Simulation summary

Task: estimate the DFT-PBEsol result for Nb3VAs4Te4 (space group C2) (pressure: 2 GPa).
Answer: net magnetization 0.00 Bohr magnetons per atom

Q: What does SevenNet-0 (machine-learned potential) give for NaCrHfTe4 (space group Cm)?
A: The frequency of the lowest Γ-point optical mode (negative values denote imaginary frequencies) is 40.16 cm-1.

Q: What does DFT-r2SCAN give for InTaO4 (space group C2)?
A: The mean atomic volume is 12.2 Å³/atom.
In experiments on InTaO4 (P2/c), the volume is 11.98 Å³/atom (diffraction).

Q: What does rev-vdW-DF2 give for Ti4O4TeS3 (space group I4mm)?
A: The strong optical absorption onset E_onset at 10 μm⁻¹ is 1.006 eV, the power reflection coefficient at 589 nm is 42.75 %, the real refractive index (589 nm) is 3.932, the extinction coefficient κ (λ = 589 nm) is 1.774, the real refractive index (193 nm) is 1.583 and the extinction coefficient κ (λ = 193 nm) is 1.345.

Q: What does HISS give for MnAl2GeO6 (space group R3)?
A: The mean atomic volume is 9.2 Å³/atom.

Q: What does DFT-r2SCAN give for LiNbIrGa (space group F-43m)?
A: The frequency of the lowest Γ-point optical mode (negative values denote imaginary frequencies) is 181.5 cm-1.

Task: estimate the DFT-r2SCAN result for MgZnSe2 (space group I-42d).
Answer: mean atomic volume 24.4 Å³/atom

Q: What does HSE06+D3 give for CO2 (space group R-3c)?
A: The calculated minimum direct band gap is 8.463 eV and the directional harmonic mean hole mass ⟨1/mh*⟩⁻¹ is 4.889 m_e.

Q: What does DFT-PBEsol give for AgAuCu4 (space group C2/m) (-1.5% [010] uniaxial strain)?
A: The density of states within about 0.4 eV of the Fermi energy is 0.282 states/eV per atom, the elastic strain energy is 0.566 meV/atom and the tension-positive uniaxial stress is -0.838 GPa.

Q: What does PET-OMat-S (machine-learned potential) give for Cu3Pb (space group Pmmn) (remark: without LO-TO splitting)?
A: The top zone-centre optical mode is 211 cm-1.

Task: estimate the rVV10 result for XeC2O4F2 (space group C2/m) (-3% biaxial strain in the (100) plane).
Answer: average electron effective mass 2.42 m_e

Q: What does DFT-HSE06 give for Ag2FeSe2O6 (space group R-3m) (remark: not the ground state; doubtful: it includes the strain energy of another functional's geometry)?
A: The E_form is -0.75 eV/atom.

Task: estimate the rev-vdW-DF2 result for Hf2SnS2Se4 (space group P3m1) (pressure: 2 GPa).
Answer: mean atomic volume 23.0 Å³/atom

Task: estimate the DFT-r2SCAN result for Mg2TeS5 (space group C2/c).
Answer: E_form -0.67 eV/atom

Q: What does N12-SX give for Pb3SnMgTe5 (space group R3m) (-3% strain along the [11-20] axis, no transverse cell relaxation)?
A: The calculated minimum direct band gap is 0.936 eV.

Q: What does rev-vdW-DF2 give for Si (space group R-3m)?
A: The density of states within about 0.2 eV of the Fermi energy is 0.426 states/eV per atom.

Task: estimate the OFR2 result for Ag2Zn3Al3 (space group R32) (remark: doubtful).
Answer: density of states within about 0.2 eV of the Fermi energy 0.176 states/eV per atom

Q: What does DFT-PBEsol give for V2GaO6 (space group C2/m)?
A: The mean atomic volume is 10.4 Å³/atom.

Q: What does r2SCAN+rVV10 give for MoAu3 (space group R-3m)?
A: The mean atomic volume is 16.7 Å³/atom.

Task: estimate the DFT-HSE06 result for SrAg3 (space group R-3m).
Answer: E_form -0.17 eV/atom

Q: What does DFT-HSE06 give for MnPd2Al4 (space group R-3m) (spins alternating (0001) planes)?
A: The density of states within about 0.4 eV of the Fermi energy is 0.233 states/eV per atom and the maximum site-projected spin moment is 3.920 Bohr magnetons.

Task: estimate the DFT-r2SCAN result for FeAlGe (space group P4/nmm).
Answer: density of states within about 0.2 eV of the Fermi energy 0.520 states/eV per atom, VRH shear modulus G 88.80 GPa, polycrystalline Young's modulus (Hill) 221.2 GPa, c11 276.9 GPa, c12 56.80 GPa and c13 83.43 GPa

Task: estimate the PBEsol+DMFT result for ZrRuMnAl (space group F-43m) (-1.6% uniaxial strain along [001]).
Answer: calculated energy band gap 0.00 eV

Q: What does DFT-PBEsol give for RbMgBiCl6 (space group P312)?
A: The VRH shear modulus G is 6.11 GPa, the polycrystalline Young's modulus (Hill) is 16.20 GPa, the c11 is 32.18 GPa, the c12 is 18.09 GPa and the c13 is 10.83 GPa.